First-principles data

ZnPbSe2 [R-3m] by PBE → unit cell dimension a 4.067 Å, unit-cell edge length c 20.35 Å, density 7.355 g/cc, average nearest-neighbor distance ⟨dNN⟩ 2.822 Å
ordered Ta0.5Nb0.5N [Pmm2], biaxially strained by +1% in the (001) plane by LDA (remark: doubtful) → DOS within ~0.2 eV of EF 0.063 states/eV per atom
MoNbN2 [P-3m1], uniaxially strained by -2% along [0001] by PBE → DOS within ~0.2 eV of EF 0.399 states/eV per atom, σ_uniaxial (tensile > 0) -14.05 GPa
InB3Al2N6 [P3m1] by SevenNet-0 (machine-learned potential) → mean atomic volume 9.0 Å³ per atom
Sn3Y [Fm-3m] by PBEsol → lowest optical phonon frequency at Γ (imaginary shown as negative) 75.79 cm⁻¹
CdHgSTe [Pmm2] by MS2 (remark: doubtful: it includes the strain energy of another functional's geometry) → formation energy per atom -0.32 eV atom⁻¹
CuInCo [P3m1] by MACE-MPA-0 (machine-learned potential) → formation energy per atom 0.41 eV atom⁻¹
CrNaSe2 [C2/m], external pressure of 2 GPa by HSE06 (remark: not the ground state) → calculated bandgap energy 1.35 eV
MoSTe [R3m], biaxially strained by -1.5% in the (0001) plane by PET-OMAD-S+D3(BJ) (machine-learned potential) → E_strain 7.618 meV/atom, average in-plane normal stress (+ tensile, − compressive) -3.723 GPa
BrF3 [Cmc21] by WC → directionally averaged hole effective mass (harmonic mean) 1.949 m₀
NbCrPbCaO6 [F-43m] by PBE → electron band mass 0.59 m₀
NaCl-type cesium iodide by LDA (remark: without LO-TO splitting) → highest phonon wavenumber at q = 0 (without LO–TO splitting) 74 cm⁻¹ [experiment: CsI (Pm-3m): highest zone-centre phonon 63.71 cm⁻¹ (measured phonon dispersion)]
Sn3TiS4Se4 [C2/m], biaxially strained by +2% in the (010) plane by r2SCAN → mean atomic volume 25.3 Å³ per atom
AlW [Cmme] by PET-OMat-S (machine-learned potential) → formation energy per atom 0.07 eV atom⁻¹
WMoTe4 [P-6m2] by LDA → mean atomic volume 23.8 Å³ per atom
NaSbTe2 [R-3m], +3.6% [0001] uniaxial strain, lateral dimensions fixed by PBE+D3(BJ) (remark: doubtful) → directionally averaged hole effective mass (harmonic mean) 0.549 m₀